Calculated properties

hexagonal LiAlPI in P63mc, no. 186
functional: DFT (PBEsol)
electronic DOS in a window of about ±0.4 eV centered on the Fermi energy: 0.236 states/eV per atom

lead bismuth telluride (PbBi2Te4), two-dimensional crystal
functional: HSE06 hybrid DFT
ionisation energy: 5.7 eV

monoclinic Cs2Na2TeS in P21/m, no. 11, superlattice with a 2 + 2 repeat
functional: DFT (PBE)
Voigt–Reuss–Hill shear modulus: 8.28 GPa
Hill Young's modulus EH: 21.21 GPa
ν (Hill average): 0.281
longitudinal wave velocity of the polycrystalline aggregate: 2.747 km/s
transverse elastic wave velocity in the polycrystal: 1.515 km/s
Debye temperature (elastic): 152.0 K

WS2 (tungsten disulphide), two-dimensional crystal, bilayer, 180° twist, S on top of W
functional: rev-vdW-DF2
length of lattice vector a: 3.170 Å
mean nearest-neighbour (NN) spacing: 2.417 Å
out-of-plane distance between the outermost atoms: 9.387 Å
distance between the centres of the two layers: 6.231 Å

rhombohedral sodium niobium oxide in R3c, no. 161
functional: DFT (PBE)
average volume per atom: 12 Å³ per atom
measured: volume 11.93 Å³/atom (84 K, diffraction)

Sb2Se2Te, two-dimensional crystal, bilayer, parallel stacking, Se over Se
functional: PBE+D3(BJ)
ionisation energy: 5.2 eV

InS (indium monosulfide), two-dimensional crystal, bilayer, 180° twist, S above a hollow site
functional: revPBE
electron affinity χ: 4.6 eV

orthorhombic Na2Mg2SbAs in Pmma, no. 51, superlattice with a 1 + 1 repeat
functional: DFT (PBE)
remark: doubtful: it includes the strain energy of another functional's geometry
E_f: -0.6 eV/atom

tetragonal Ta-Ti-Co-Al compound TaTiCo4Al2 in P4/mmm, no. 123, superlattice with a 1 + 1 repeat
functional: DFT-LDA
remark: doubtful
max. atomic spin moment ms: 0.000 μB

zinc-blende aluminum arsenide
functional: DFT-LDA
empirical Vickers hardness estimate: 6.171 GPa
longitudinal wave velocity of the polycrystalline aggregate: 5.858 km/s
transverse elastic wave velocity in the polycrystal: 3.307 km/s
Debye temperature (elastic): 387.1 K
measured: microindentation hardness 500 kgf/mm² (sphalerite), longitudinal speed of sound 5.7 km/s (approximate, derived from GaAs/AlAs superlattice line frequencies with elastic model, along growth axis, Raman folded acoustic phonons), Debye temperature 416 K (single crystal)

PbI2, sheet, two layers, turned 180°, I over a deeper I
functional: r2SCAN+D3(BJ)
ionisation energy: 6.6 eV

monoclinic YBiO2Cl2 in P21/m, no. 11, superlattice with a 2 + 2 repeat
functional: DFT (PBE)
calculated energy band gap: 4.0 eV

trigonal H2CaCdO2Cl2 in P3m1, no. 156, superlattice with a 2 + 2 repeat
functional: r2SCAN meta-GGA
average volume per atom: 15 Å³ per atom

hexagonal Fe2SbTe in P-6m2, no. 187
functional: DFT-LDA
total magnetic moment per atom: 0.6 μB/atom

tetragonal cobalt nickel silicide (CoNiSi4) in P4/mmm, no. 123
functional: DFT (PBE)
length of lattice vector a: 3.801 Å
c-axis lattice parameter: 5.391 Å
ρ: 4.902 g/cm^3
mean nearest-neighbour (NN) spacing: 2.321 Å
mean Si–neighbor distance (4 nearest neighbors): 2.330 Å

Mg2TlInH6 in P4/mmm, 2 + 2 superlattice
functional: DFT (PBE)
E_f: 0.1 eV/atom

Ti2Te2P, sheet, two layers, turned 180°, Te over P
functional: LDA (VWN)
electronic DOS in a window of about ±0.2 eV centered on the Fermi energy: 0.477 states/eV per atom

ZrNBr (zirconium nitride bromide), two-dimensional crystal, bilayer, 180° twist, Br on top of N
functional: PBE+D3(BJ)
interlayer binding energy of the bilayer: 0.302 J/m2

triclinic Cd2Pb2SSeTe2 in P1, no. 1, superlattice with a 2 + 2 repeat
functional: DFT (PBE)
ρ: 6.836 g/cm^3
mean nearest-neighbour (NN) spacing: 2.816 Å
length of lattice vector a: 4.436 Å
unit-cell parameter b: 8.756 Å
c-axis lattice parameter: 12.58 Å
mean Pb–neighbor distance (6 nearest neighbors): 3.169 Å

NaCl-type cadmium selenide
functional: DFT (PBE)
ρ: 6.712 g/cm^3
mean nearest-neighbour (NN) spacing: 2.871 Å
length of lattice vector a: 5.743 Å
mean Se–neighbor distance (6 nearest neighbors): 2.871 Å
measured: CdSe (P63mc): density 5.66 g/cm³

SnSSe, two-dimensional crystal, bilayer, 180° twist, Se on top of Sn
functional: r2SCAN+D3(BJ)
calculated energy band gap: 1.0 eV

tetragonal Ti-W-Al-Co compound TiWAl2Co2 in P-4m2, no. 115, superlattice with a 2 + 2 repeat
functional: MACE-MPA-0 (machine-learned potential)
bulk elastic modulus: 187 GPa

rhombohedral lithium tantalum niobium oxide (Li2TaNbO6) in R3, no. 146, superlattice with a 2 + 2 repeat
functional: r2SCAN meta-GGA
remark: doubtful
CBM effective mass: 1.31 mₑ

VS2, sheet, two layers, turned 180°, S over a hollow
functional: rSCAN
E_vac − EF: 6.0 eV

monoclinic In6P5As in Cm, no. 8
functional: DFT (PBEsol)
average volume per atom: 26 Å³ per atom

monoclinic yttrium scandium aluminum nitride (YScAl2N4) in Cm, no. 8
functional: SCAN
remark: doubtful: it includes the strain energy of another functional's geometry
E_f: -1.6 eV/atom

InGaSSe, sheet, two layers, parallel, Se over In
functional: HSE06+D3(BJ)
remark: doubtful
electron affinity χ: 4.5 eV

monoclinic PdPtGeSi in Pc, no. 7, superlattice with a 2 + 2 repeat
functional: MACE-MPA-0 (machine-learned potential)
bulk elastic modulus: 143 GPa

orthorhombic strontium lanthanum palladium germanide (SrLaPd4Ge4) in Pmmn, no. 59, superlattice with a 2 + 2 repeat
functional: r2SCAN meta-GGA
mean Sr–neighbor distance (16 nearest neighbors): 3.371 Å

PtSe2 (platinum diselenide), two-dimensional crystal, bilayer, parallel stacking, Se over Se
functional: r2SCAN+rVV10
interlayer binding energy of the bilayer: 0.177 J/m2

trigonal MoWSi2C4 in P3m1, no. 156, superlattice with a 2 + 2 repeat
functional: LAK
remark: doubtful: it includes the strain energy of another functional's geometry
E_f: 0.3 eV/atom

Cr2S2Se, sheet, two layers, parallel, S over Cr
functional: PBE+D3(BJ)
total magnetic moment per atom: 0.9 μB/atom